In the lab, Cu2La2O5 (Pbam) shows a = 5.535, b = 10.449, c = 3.873 Å (10 K, diffraction, on the paper's own axes). Within r2SCAN, Cu₂La₂O₅ (Pbam, no. 55) is found to have an a-axis lattice constant of 5.435 angstrom, a b-axis lattice constant of 10.50 angstrom and a lattice parameter c of 3.898 angstrom.